Simulation summary

LaRhAs (I41md)
functional: r2SCAN+rVV10
net magnetic moment μ: 0.00 μ_B/atom

BaPt4Au (Cmmm, #65)
functional: DFT (r2SCAN)
cell volume per atom: 20.0 A^3/atom

Sr2Mn2FeCuP4 (Pccm, #49)
functional: DFT (r2SCAN)
cell volume per atom: 18.9 A^3/atom

PdAu2O4 (I41/a)
functional: r2SCAN+rVV10
formation energy: -0.19 eV per atom

Na2NiO2 (Cmc21, #36), no spin
functional: r2SCAN+rVV10
calculated band gap: 1.48 eV

MnPa2O6 (C2/c, #15)
functional: DFT (r2SCAN)
cell volume per atom: 12.6 A^3/atom

TlLaMnO4 (P4/nmm, #129)
functional: hybrid DFT (HSE06)
HSE06 band gap: 0.86 eV

In2TeCl6 (Fm-3m, #225)
functional: DD-RSH-CAM with spin-orbit coupling
calculated difference between the lowest direct and fundamental band gaps (E_dir − E_g) in DD-RSH-CAM: 0.18 eV

NiB (P63/mmc, #194)
functional: DFT (PBE)
cell volume per atom: 8.6 A^3/atom
observed: NiB (Cmcm): volume 8.02 Å³/atom (diffraction)

Fr2Ta4O11 (P-3m1, #164)
functional: DFT (r2SCAN)
formation energy: -2.89 eV per atom

Li3AlN2 (I-42d, #122)
functional: DFT (r2SCAN)
net magnetic moment μ: 0.00 μ_B/atom

Ga2Ge2Se (I41/amd, #141)
functional: DFT (r2SCAN)
formation energy: -0.26 eV per atom

RbInH2 (I41/amd)
functional: DFT (r2SCAN)
density: 3.62 g/cm3
signed distance to the hull of all other phases (positive above): 26 meV/atom
energy of cohesion: 2.17 eV per atom

AuIn2 (C2/m, #12)
functional: DFT (PBE)
formation energy: -0.18 eV per atom
observed: AuIn2 (Fm-3m): formation enthalpy -18 kcal/mol (298.15 K)

Ti2N2IF (P21/m)
functional: r2SCAN+rVV10
G: 38 GPa
modulus of elasticity in tension: 91 GPa

Rb2SnO2F2 (I4/mmm, #139)
functional: r2SCAN+rVV10
density: 5.16 g/cm3
signed distance to the hull of all other phases (positive above): 71 meV/atom
energy of cohesion: 4.23 eV per atom

CoF3 (C2, #5)
functional: r2SCAN+U
calculated band gap: 2.45 eV

NiTeI (P42/mmc)
functional: DFT (r2SCAN)
remark: the magnetic order is undecided
net magnetic moment μ: 0.00 μ_B/atom

TaWFeB2 (Cmmm, #65)
functional: PBEsol with spin-orbit coupling, self-consistent
MCA constant K calculated self-consistently with PBEsol: 4.32 MJ/m³
self-consistent PBEsol magnetocrystalline anisotropy energy per magnetic atom: 1.46 meV

Na2MnIn (F-43m, #216)
functional: r2SCANh
maximum local moment m_max: 4.68 μB
volume magnetization μ_0M: 0.01 T
energy change from FM to the most stable non-FM ordering: -6 meV per magnetic atom

Tl2PtSnSe4 (I4/mcm, #140)
functional: hybrid DFT (HSE06)
calculated minimum vertical gap between the valence and conduction bands: 1.53 eV

Cr2(CN2)3 (R-3c, #167), compare: mixture
functional: LDA against the same mixture
energy above the competing phase assemblage in the local-density approximation: 68 meV/atom

beta-V2O5
functional: hybrid DFT (HSE06)
calculated minimum vertical gap between the valence and conduction bands: 3.21 eV
observed: V2O5 (Pmmn): smallest direct gap 2.3 eV (powder, diffuse reflectance)

Ca2SbSI5 (C2/m)
functional: r2SCAN+rVV10
density: 4.22 g/cm3
energy of cohesion: 3.28 eV per atom

NaBa2CuO3 (P4/mmm, #123)
functional: DFT (r2SCAN)
O p character of the valence band edge: 53 %
VB-edge orbital contribution from Cu(d): 43 %

TaMnNi2 (I-4m2)
functional: DFT (PBE)
cell volume per atom: 13.0 A^3/atom

GdPd3 (Pm-3m, #221), pH: 1
functional: a Pourbaix diagram (r2SCAN, with tabulated energies of ions and oxides)
Pourbaix decomposition energy at pH 1 and 0.6 V: 1.36 eV per atom
dissolved plus gaseous atom fraction on an O- and H-free basis (pH = 1, E = 0.6 V): 25 %
volume ratio of oxygen-containing solid products to the parent phase at pH 1 and 0.6 V: 0.0

cubic CsPbBr3 (Pm-3m, #221)
functional: r2SCAN+rVV10
G: 10 GPa
modulus of elasticity in tension: 26 GPa
observed: CsPbBr3 (Pnma): Young's modulus 15.8 GPa

AgBi2SbO6 (R3)
functional: r2SCAN+rVV10
net magnetic moment μ: 0.00 μ_B/atom

cubic perovskite SrRhO3
functional: DFT (r2SCAN)
formation energy: -1.76 eV per atom

Sr2ScTaN4 (P2/m, #10)
functional: hybrid DFT (HSE06)
net magnetic moment μ: 0.00 μ_B/atom

AgCuBr4 (C2/c, #15)
functional: hybrid DFT (HSE06)
calculated band gap: 0.00 eV